DFT results

Formula  Space group  Case  Functional  Remark  Result  experiment
ZrPd2O6  P-31m  -  PBE0  -  computed E_gap 3.50 eV  -
K3GeSe3  C2/m  -  PBEsol+D3(BJ)  doubtful: it includes the strain energy of another functional's geometry  ΔHf -1.00 eV per atom  -
CsRb2NaF4  Imm2  -  PBEsol  without LO-TO splitting  ω_max(Γ) 310 cm^-1  -
Al₄PAs₃  P-4m2, #115  -  GFN1-xTB (tight binding)  -  atomic volume 21.6 A^3/atom  -
AlTl₂LiF₆  Fm-3m, #225  -  HSE06+BSE  -  n_BSE(589 nm) 1.935  -
TaTi₂S₅Se  P3m1, #156  at 6 GPa  MS1  -  DOS within ~0.2 eV of EF 0.288 states/eV per atom  -
Cu₂Ba  P6/mmm, #191  -  PBEsol  -  atomic volume 23.4 A^3/atom  -
CoNi2Cu  P4/mmm  on the lattice of CoPt2Cu  HSE12s  -  computed E_gap 0.00 eV  -
SiGe  R-3m, #166  -  HSE03  -  computed E_gap 0.70 eV  Si0.5Ge0.5 (alloy, amorphous): optical gap = 1.43 eV (film, hydrogenated a-Si,Ge:H, about 50 at.% Ge, magnetron sputtered, Tauc plot)
Lu5YO9  P3m1  -  r²SCAN  -  harmonic mean of the directional hole effective masses 1.059 m₀  -
TiZrIn  I4mm  -  PBEsol  -  ΔHf -0.20 eV per atom  -
orthorhombic FeS₂  -  -0.75% biaxial strain in the (001) plane  WC  -  E(ε) − E(0) 1.974 meV atom⁻¹; ⟨σ∥⟩ (tension positive) -2.924 GPa  -
PdCu3  I4/mmm  -  MACE-MPA-0 (machine-learned potential)  -  atomic volume 12.9 A^3/atom  PdCu3 (P4/mmm): volume = 12.50 Å³/atom (diffraction)
Hg₂CdTeSSe  P2₁, #4  -  r2SCAN+D3(BJ)  -  ΔE_mix vs. Cmc21 CdHg₂S₂Se and Cmc21 CdHg₂Te₂Se 5.538 meV atom⁻¹  -
ZnBaSi₃  I-4m2, #119  -  r2SCAN-L  -  DOS within ~0.2 eV of EF 0.347 states/eV per atom  -
Cd₃Zn₂SeS₄  Cm, #8  -  r²SCAN  without LO-TO splitting  ω_max(Γ) 313 cm^-1  -